formula; space group; case; theory; remark; top zone-centre optical mode [cm⁻¹]; experiment
Cs2LiInCl6; Fm-3m; at 1 GPa; r2SCAN meta-GGA; without LO-TO splitting; 292; Cs2LiInCl6 (R-3m) at ambient pressure: highest zone-centre phonon = 321 cm⁻¹ (powder, Raman)
Zn2Y2Cu2As3P; Cm; -1% biaxial strain in the (001) plane; r2SCAN meta-GGA; without LO-TO splitting; 289; -
L12 Ni3Pd; -; -; r2SCAN meta-GGA; without LO-TO splitting; 271; -
CaCd4Zn2; I4/mmm; -; MACE-MPA-0 (machine-learned potential); without LO-TO splitting; 152; -
CaMnCr4Se8; F-43m; +1% uniaxial strain along [111], other dimensions held; PET-OMat-S (machine-learned potential); without LO-TO splitting; 267; -
NiB; Cmcm; -; MACE-MPA-0 (machine-learned potential); without LO-TO splitting; 694; -
MgNiPd2; P4/mmm; -; PET-OMat-S (machine-learned potential); without LO-TO splitting; 293; -
lanthanum tantalate (LaTaO4); I41/a; -; r2SCAN meta-GGA; without LO-TO splitting; 827; LaTaO4 (P21/c): highest zone-centre phonon = 832 cm⁻¹ (polycrystal, 97.5% dense, infrared reflectivity fit)
A15 Ta3Au; Pm-3n; -1% biaxial strain in the (001) plane; HSE06 hybrid DFT; without LO-TO splitting; 255; -
La6IrO12; R-3; +0.8% uniaxial strain along [0001]; r2SCAN meta-GGA; without LO-TO splitting; 668; -
TiRhCuGa; F-43m; +1.2% biaxial strain in the (111) plane; r2SCAN meta-GGA; without LO-TO splitting; 241; -
Cu3Au-type Pt3In; -; +1.5% uniaxial strain along [111]; GGA-PBEsol; without LO-TO splitting; 186; -
Sr2Mn2OS2F2; I4/mmm; -; HSE06 hybrid DFT; without LO-TO splitting; 493; -
cubic perovskite caesium tantalate; -; -; GGA-PBEsol; without LO-TO splitting; 422; -
Cs4Li4PoTe3; I4mm; -; GGA-PBEsol; without LO-TO splitting; 306; -
PtAg3; Pm-3m; at 2 GPa; SevenNet-l3i5 (machine-learned potential); without LO-TO splitting; 170; -